First-principles data

compound	symmetry	case	theory	remark	result	experiment
Al3Li2O8Sb	R-3m	-	TASK	-	calculated direct–fundamental bandgap difference (TASK) 0.03 eV	-
(110)-oriented GeTh2 surface	I4/mcm	-	r2SCAN	-	specific surface energy 1.45 J m-2	-
ClIRb	I4/mmm	-	r2SCAN+rVV10	-	atomic volume 39.1 Å^3/atom	-
MgO6Ta2	P-31m	-	r2SCAN	-	atomic volume 11.7 Å^3/atom	MgO6Ta2 (P42/mnm): volume = 11.38 Å³/atom (diffraction)
LaMgPt	P-62m	-	r2SCAN	-	magnetic moment 0.00 μB/atom	-
GeMe(OMe)2(NHMe), 200 °C	-	-	B3LYP-D3(BJ)	-	energy of the transition state on the oxide -0.13 eV; oxide-surface reaction energy -0.55 eV	-
F6Sr2Zn	C2/c	-	r2SCAN	-	E_f -3.63 eV/atom	-
(0001)-oriented I4MgPb surface	P-3m1	a different cut	r2SCAN+rVV10	-	specific surface energy 0.10 J m-2	-
MgCu2-type SrAl2	Fd-3m	(111) surface	PBE	-	specific surface energy 0.75 J m-2	-
Br2LaLuO2	Pmma	-	DD-r2SCANH with spin-orbit coupling	-	calculated band gap 6.40 eV	-
MoS2: monolayer MoS2 with 2 Ni and 1 Re added, and 1 Mo and 1 S removed, structure 36710b	-	-	PBEsol	-	E − E_initial 0.18 eV	-
normal spinel In2MgS4	-	-	HSE06	-	calculated band gap 2.75 eV	-
BeIr3Pa	Pm-3m	-	HSE06	-	calculated band gap 0.00 eV	-
CsInO6Se2	R-3m	-	HSE06	-	calculated band gap 5.10 eV	-
AlH6Pr	R-3m	-	r2SCAN	4f moments left out	magnetic moment 0.00 μB/atom	-
Ag2CdS4Si	I-42m	-	HSE06	-	calculated minimum direct band gap 2.25 eV	Ag2CdS4Si (Pmn21): band gap = 2.56 eV (powder, diffuse reflectance)
Cs2GeI4	I4/mmm	-	optB86b-vdW	-	ρ 4.36 g/cm³; signed distance to the hull of all other phases (positive above) 7 meV/atom	-
D022 TaPd3	I4/mmm	(001) surface	r2SCAN+rVV10	-	electron work function 4.32 eV	-
NiSi2	Fm-3m	(111) surface, no spin	PBE	-	electron work function 4.59 eV	NiSi2 (Fm-3m): work function = 5.03 eV
CeO6Zr2	Pmmn	-	r2SCAN+rVV10	-	ρ 6.52 g/cm³; signed distance to the hull of all other phases (positive above) 58 meV/atom; E_coh per atom 7.44 eV/atom	-
Ni2Sr	Fd-3m	-	PBE	-	E_f 0.01 eV/atom	-
Cl3Na7O2	Immm	-	r2SCAN	-	magnetic moment 0.00 μB/atom	-
BiBrCdO2	P21/m	-	HSE06	-	calculated minimum direct band gap 3.90 eV	-
F7LaPb2	Cm	-	r2SCAN	-	atomic volume 15.7 Å^3/atom	-
Ca2H2S3	P-3m1	-	r2SCAN	without LO-TO splitting	ω_max(Γ) 2707 cm^-1	-
dimethyldimethoxygermane at a process temperature of 450 °C	-	-	B3LYP-D3(BJ) saddle energies with OrbMol vibrations in transition-state theory and a hole-coating simulation	-	log10 of the exposure required to coat the hole, in Pa·s 5.22; log10(coated area/total area) for the slower surface -1.39	-
Li2Ni2O3	R-3m	-	r2SCAN	-	calculated minimum direct band gap 2.78 eV	-
HfO2: polar orthorhombic HfO2 with 1 La and 1 Zr added, and 2 Hf and 1 O removed, in charge state −2, structure 47eea9	-	-	PBEsol	-	E − E_initial -0.47 eV	-
Cu: the Cu(111) surface with 1 Cu, 2 O and 1 S added, structure 17988b	-	-	r2SCAN	-	E − E_initial -1.49 eV	-
(111)-oriented B2 MgSc surface	-	-	r2SCAN	-	specific surface energy 1.34 J m-2	-
Ga3InN4	P63mc	-	r2SCAN	-	E_f -0.49 eV/atom	-
F2S2Zn3	I-4m2	-	PBE	-	magnetic moment 0.00 μB/atom	-